{"compound": "NbRh2", "space_group": "I4/mmm", "method": "TM", "volume [Å³ per atom]": 15.0}
{"compound": "Ag7Cd", "space_group": "Fm-3m", "system": "on the lattice of Ag7In", "method": "HSE06", "density of states within about 0.2 eV of the Fermi level [states/eV per atom]": 0.259, "elastic constant C12 [GPa]": 79.78}
{"compound": "Bi3In3ZrTe8", "space_group": "R-3m", "method": "r²SCAN", "density [g/cm³]": 6.614, "mean distance to the nearest neighbour [Å]": 3.090, "lattice constant a [Å]": 8.895, "lattice constant c [Å]": 22.90, "mean distance from the Bi site to its 6 nearest neighbours [Å]": 3.162}
{"compound": "Cu3In2Bi", "space_group": "Amm2", "method": "r2SCAN+D4", "density of states within about 0.2 eV of the Fermi level [states/eV per atom]": 0.333}
{"compound": "Zr2CrWTa4C8", "space_group": "P-1", "method": "MACE-MPA-0 (machine-learned potential)", "volume [Å³ per atom]": 11.2}
{"compound": "Sc2MnCuGa4", "space_group": "Amm2", "method": "WC", "calculated band gap [eV]": 0.00}
{"compound": "ilmenite CdTiO3", "space_group": "R-3", "system": "6 GPa", "measured": "CdTiO3 (R-3): band gap 4.0 eV (film, 151.04 nm, UV-Vis transmission)", "method": "TPSS", "calculated band gap [eV]": 3.32}
{"compound": "Ti3Fe8Al", "space_group": "P3m1", "method": "MACE-MPA-0 (machine-learned potential)", "elastic constant C44 [GPa]": 59.36, "Poisson's ratio (Hill average)": 0.258, "longitudinal speed of sound in a polycrystal [km/s]": 5.562, "transverse speed of sound in a polycrystal [km/s]": 3.178, "elastic Debye temperature [K]": 451.7}
{"compound": "BaCaCdP2", "space_group": "Cmc2_1", "system": "constrained to the BaCaZnP2 lattice", "method": "SG4", "calculated smallest direct gap [eV]": 0.994}
{"compound": "TaAu5", "space_group": "Cmmm", "method": "PBEsol", "elastic Debye temperature [K]": 178.6}
{"compound": "Be2Cd3SSe4", "space_group": "I-4m2", "system": "+3% biaxial strain in the (001) plane, other dimensions held", "method": "PBEsol", "electron effective mass [electron masses]": 0.11}
{"compound": "NbMoNi3Al3", "space_group": "Pmm2", "method": "MACE-MPA-0 (machine-learned potential)", "volume [Å³ per atom]": 13.4}
{"compound": "Ti4AsSb2Bi", "space_group": "P2/m", "method": "PBEsol", "density [g/cm³]": 7.324, "mean distance to the nearest neighbour [Å]": 2.618, "lattice constant a [Å]": 6.693, "lattice constant b [Å]": 3.802, "lattice constant c [Å]": 6.782, "β of the conventional cell [°]": 109.2}
{"compound": "CsCrSb2S7", "space_group": "C2", "system": "120° spiral magnetic order", "method": "PBEsol", "mean distance to the nearest neighbour [Å]": 2.467}
{"compound": "VTe2", "space_group": "Pnnm", "system": "on the lattice of MnTe2", "method": "v2-sregTM", "calculated band gap [eV]": 0.00}
{"compound": "NiRhPdGa", "space_group": "F-43m", "system": "biaxial ε_∥ = +1%, (001) plane", "method": "PBEsol", "density of states within about 0.2 eV of the Fermi level [states/eV per atom]": 1.144, "mean Fermi velocity [10⁵ m/s]": 1.700, "spin polarisation near the Fermi level [%]": -61.85, "largest spin moment on one atom [μB]": 0.547, "magnetocrystalline anisotropy (positive for an easy axis) [meV/atom]": -0.008, "magnetocrystalline anisotropy per volume (positive for an easy axis) [MJ/m³]": -0.102}